formula & symmetry & method & remark & formation energy per atom [eV/atom] & measured \\
\hline
TeSbBr & P3m1 & HSE06+D3(BJ) & - & -0.5 & - \\
TiAlGe & P$\bar{6}$2m & r²SCAN & - & -0.4 & - \\
YScInN$_{3}$ & Imm2 & r2SCAN+rVV10 & - & -1.4 & - \\
LaSeO$_{3}$F & P$\bar{1}$ & mBEEF & - & -2.7 & - \\
La2Fe2Si2C & C2/m & PET-OMat-S (machine-learned potential) & - & -0.6 & - \\
BaSrCdF6 & Imm2 & PBEsol & - & -3.3 & - \\
Sn$_{2}$ZrSiO$_{6}$ & R3 & vdW-DF-cx & doubtful: it includes the strain energy of another functional's geometry & -2.3 & - \\
AgCuGa$_{2}$Te$_{3}$S & Cm & WC & doubtful: it includes the strain energy of another functional's geometry & -0.3 & - \\
ordered CoPSe$_{0.25}$S$_{0.75}$ & R3 & r2SCAN+rVV10 & - & -0.6 & - \\
AgTi$_{4}$SnC$_{2}$ & P$\bar{6}$m2 & PBEsol & - & -0.7 & - \\
HfSnS2Te2 & P3m1 & mBEEF & doubtful: it includes the strain energy of another functional's geometry & -0.7 & - \\
ZrRuRhGa & F$\bar{4}$3m & LDA & - & -0.8 & - \\
BaSc$_{2}$Mg & Fm$\bar{3}$m & r²SCAN & - & 0.3 & - \\
CaN$_{2}$Sn & P4/nmm & r²SCAN & - & -0.4 & - \\
ordered Y$_{3}$Al$_{0.5}$Ga$_{0.5}$N & Fm$\bar{3}$m & r2SCAN+rVV10 & - & -1.2 & - \\
Ti$_{2}$AgGa & Fm$\bar{3}$m & LDA & doubtful: it includes the strain energy of another functional's geometry & -0.2 & - \\
Ti$_{5}$Pd & Cmmm & PBEsol & - & -0.2 & - \\
Sc2InYN4 & P4mm & LDA & - & -1.6 & - \\
CaAl$_{2}$Cu$_{4}$ & I4/mmm & HSE06 & doubtful: it includes the strain energy of another functional's geometry & -0.2 & - \\
BaSnS$_{3}$ & R$\bar{3}$c & PBEsol & - & -1.1 & - \\
Fe$_{4}$Al$_{3}$Si & P4/mmm & LDA & doubtful: it includes the strain energy of another functional's geometry & -0.5 & - \\
Ir2GeSb & Pmc21 & vdW-DF-cx & doubtful: it includes the strain energy of another functional's geometry & -0.1 & - \\
ordered SnS$_{0.5}$Se$_{0.5}$ & C2/m & WC & doubtful: it includes the strain energy of another functional's geometry & -0.4 & - \\
ordered In$_{0.5}$Ga$_{1.5}$SSe$_{2}$ & P1 & r²SCAN & - & -0.7 & - \\
AlScCu$_{2}$O$_{2}$Te$_{2}$ & P4mm & MACE-MPA-0 (machine-learned potential) & - & -1.4 & - \\
ordered LiAlS$_{0.5}$Se$_{1.5}$ & C2 & r²SCAN & - & -1.3 & - \\
Cu2HgCl2Br2 & C2 & PET-OMAD-S+D3(BJ) (machine-learned potential) & - & -0.5 & - \\
CsH$_{2}$N & P1 & PBEsol & - & -0.4 & CsH2N (P4/nmm): formation enthalpy -118.4 kJ/mol (powder, 298.15 K, National Bureau of Standards selected thermochemical value) \\
LuCuAl & P6$_{3}$/mmc & PET-OMAD-S (machine-learned potential) & - & -0.4 & - \\
Mg$_{2}$LaAs$_{2}$ & P$\bar{3}$m1 & HSE06 & - & -1.1 & - \\
NiAs-type BeTe & P63/mmc & HSE06 & doubtful: it includes the strain energy of another functional's geometry & 0.1 & - \\
wurtzite boron phosphide & P6$_{3}$mc & HSE06 & doubtful: it includes the strain energy of another functional's geometry & -0.5 & BP (phase not stated): formation enthalpy -27.6 kcal/mol (298 K, crystalline, fluorine bomb calorimetry) \\